Simulation summary

| Compound | Symmetry | Case | Functional | Remark | Result | lab value |
|---|---|---|---|---|---|---|
| Ag₂Cs₃F₆ | I4/mmm | - | r2SCAN+rVV10 | - | bulk modulus 45 GPa | - |
| tricalcium aluminate (Ca₃Al₂O₆) | R-3m | - | r2SCAN+rVV10 | - | E_form -3.24 eV atom⁻¹ | Ca3Al2O6 (Pa-3): formation enthalpy = -3559 kJ/mol (298 K) |
| ScAgCs₂Cl₆ | Fm-3m | - | DFT-HSE06 | - | computed band-gap energy 4.90 eV | - |
| Mo₄O₁₁ | P2₁/c | (001) slab | DFT-r2SCAN | - | workfunction 6.12 eV | - |
| Cu₅Ni₄ | I4/mmm | - | r2SCAN+rVV10 | - | maximum on-site magnetic moment 0.49 Bohr magnetons; magnetization 0.00 T; magnitude of the spin polarisation P at the Fermi energy 0.00 %; energy change from FM to the most stable non-FM ordering -5 meV per magnetic atom | - |
| In₄SbP₃ | Amm2 | - | r2SCAN+rVV10 | - | total magnetic moment per atom 0.00 Bohr magnetons per atom | - |
| Pd₃S₄ | Fd-3m | - | DFT-r2SCAN | - | shear modulus 28 GPa; elastic modulus 79 GPa | - |
| NdB | Cmcm | - | r2SCAN+D4 | 4f moments left out | total magnetic moment per atom 0.00 Bohr magnetons per atom | - |
| In₅CuS₈ thiospinel | - | - | DFT-HSE06 | - | computed band-gap energy 1.09 eV | In5CuS8 (alloy, Fd-3m): band gap = 1.28 eV (300 K, photoresponse edge of a surface barrier) |
| In₂TeS₅ | P1 | - | DFT-HSE06 | - | computed band-gap energy 2.59 eV | - |
| Fe3Co3Ga2 | Pmmm | - | DFT-r2SCAN | - | energy cost of the most favourable interchange of two atoms of different species -0.15 eV | - |
| CrCd₃Hg₈Te₁₂ | P1 | - | r2SCAN+rVV10 | - | mass per unit volume 7.13 g/cc; decomposition energy (negative if stable) 45 meV atom⁻¹; E_coh 2.06 eV atom⁻¹ | - |